Simulation summary

Compound, Space group, Case, expt., Functional, Remark, Result
CrRu6Sn, P4/mmm, -, -, MS1, -, atomic volume 14.0 Å³ per atom
ordered Si0.5Ge0.375Sn0.125, Amm2, -, -, DFT-PBEsol, -, atomic volume 22.7 Å³ per atom
C15 NbCr2, -, -, -, PBEsol+DMFT, -, long-time d-shell moment in the paramagnet (maximum over sites) 0.245 Bohr magnetons; max. instantaneous d moment 2.000 Bohr magnetons; ratio of the quasiparticle effective mass to the band mass 1.258
cinnabar (HgS), P3_221, -0.75% biaxial strain parallel to (11-20), unstrained HgS (P3221): volume 23.55 Å³/atom (diffraction), rev-vdW-DF2, -, atomic volume 24.4 Å³ per atom
CuNi2IO6, R3, -, -, DFT-HSE06, doubtful: it includes the strain energy of another functional's geometry, ΔHf -0.70 eV atom⁻¹
Au5NiSb, P4/mmm, -, -, PBEsol+DMFT, -, long-time d-shell moment in the paramagnet (maximum over sites) 0.521 Bohr magnetons; max. instantaneous d moment 1.007 Bohr magnetons; ratio of the quasiparticle effective mass to the band mass 1.819
Cu2ZnSiS2Se2, Fmm2, at 8 GPa, -, DFT-PBEsol, -, atomic volume 17.7 Å³ per atom
Nb, Im-3m, +3.6% shear deformation between [110] and [001], -, DFT-r2SCAN, -, N(E) within ~0.2 eV of EF 1.481 states/eV per atom; average band velocity magnitude at EF 5.725 10⁵ m/s
In3AlN3Sb, Pm, on the lattice of Ga3AlN3Sb, -, DFT-r2SCAN, -, N(E) within ~0.2 eV of EF 0.208 states/eV per atom
ScSbSe3, -, "2D sheet, +0.8% equibiaxial in-plane strain", -, DFT-PBEsol, without LO-TO splitting, top zone-centre optical mode 270 1/cm
Al2TeO6, P-31m, +3% biaxial strain parallel to (11-20), -, DFT-PBEsol, -, "strain energy 22.47 meV per atom; average in-plane normal stress (+ tensile, − compressive) 12.47 GPa"
InCuS2, R-3m, -, InCuS2 (I-42d): electron mass 0.16 m_e, DFT-HSE06, doubtful, average electron effective mass 0.23 m_0
CaCoAs2, P4/nmm, at 6 gigapascals, -, DFT (LDA), -, atomic volume 16.6 Å³ per atom
SrPdTl, P-62m, -, -, DFT-PBEsol, -, ΔHf -0.54 eV atom⁻¹
HfZrO2Se2, Pmm2, at 6 gigapascals, -, DFT-PBEsol, -, lowest zone-centre optic mode frequency (negative when imaginary) 53.84 1/cm
C12H18Cd2Cl4N6S2, P-1, -, "a = 7.744, b = 8.687, c = 8.756 Å (single crystal, 150 K, single-crystal X-ray diffraction, on the paper's own axes)", r2SCAN+D3(BJ), -, a 7.684 Å; length of lattice vector b 8.606 Å; lattice parameter c 8.714 Å; theoretical density 2.150 g/cm3; average nearest-neighbor distance 1.341 Å
Sc2Si4O11, P-1, -0.8% uniaxial strain parallel to [100], -, r2SCAN+rVV10, doubtful, directional harmonic mean hole mass ⟨1/mh*⟩⁻¹ 5.538 m_0
YGe3, Cmcm, at 6 gigapascals, -, DFT-r2SCAN, -, a 3.921 Å; length of lattice vector b 20.61 Å; lattice parameter c 3.834 Å; theoretical density 6.578 g/cm3; average nearest-neighbor distance 2.563 Å; minimum first-shell coordination distance d_min of Y 2.894 Å
L12 AuCu3, -, -, formation enthalpy -26.8 kJ/mol (L12), RPA@r2SCAN, doubtful: it includes the strain energy of another functional's geometry, ΔHf -0.06 eV atom⁻¹
Co2Ag2Ir3, Cm, -1.6% biaxial strain parallel to (001), -, SevenNet-0 (machine-learned potential), -, atomic volume 14.5 Å³ per atom
YCuSTe, R-3m, -, -, PET-OMAD-S (machine-learned potential), doubtful: it includes the strain energy of another functional's geometry, ΔHf -1.15 eV atom⁻¹
IrCuN4, Cmmm, -, -, DFT-HSE06, -, ΔHf 1.87 eV atom⁻¹
Ti2NbWC3, Cm, +1.2% biaxial strain parallel to (001), -, DFT-r2SCAN, -, largest C–ligand distance in the first coordination shell 2.210 Å; out-of-plane strain ε⊥ for the (001) orientation -0.718 %
BaSeF6, C2, lattice parameters set to BaSF6 values, -, DFT-PBEsol, -, average nearest-neighbor distance 2.023 Å; mean bond length between the Se site and its 4 nearest neighbours 1.852 Å
W2Cu, P6_3/mmc, -, -, optPBE-vdW, -, N(E) within ~0.2 eV of EF 0.618 states/eV per atom
C12H8N2Te4, P-1, -, -, r2SCAN+rVV10, -, N(E) within ~0.4 eV of EF 0.085 states/eV per atom
Rb2CuPo2, Ibam, +1% biaxial strain in the (001) plane, -, DFT-r2SCAN, -, "N(E) within ~0.2 eV of EF 0.905 states/eV per atom; strain energy 0.747 meV per atom; average in-plane normal stress (+ tensile, − compressive) 0.316 GPa"
TaV3Cu2, Pm, -, -, DFT-r2SCAN, -, atomic volume 13.6 Å³ per atom
Cs4Ag2PAs, Amm2, "(100) plane strained biaxially by +1.6%, remaining dimensions unchanged", -, PET-MAD-S 1.6 (machine-learned potential), -, "strain energy 2.358 meV per atom; average in-plane normal stress (+ tensile, − compressive) 0.633 GPa"
HfVSi, P-62m, -, -, r2SCAN+SOC, -, theoretical band-gap energy 0.00 eV
Zr5MoCu2, I4/mmm, -, -, EAM (force field), doubtful: it relaxed to a cell whose proportions differ from the given one's by over 8%, lowest zone-centre optic mode frequency (negative when imaginary) 113.6 1/cm
Mg2PbZnSe4, Pm, -, -, DFT-HSE06, -, theoretical density 4.814 g/cm3; average nearest-neighbor distance 2.555 Å; a 7.073 Å; length of lattice vector b 4.225 Å; lattice parameter c 8.077 Å; conventional unit-cell parameter β 114.4 degrees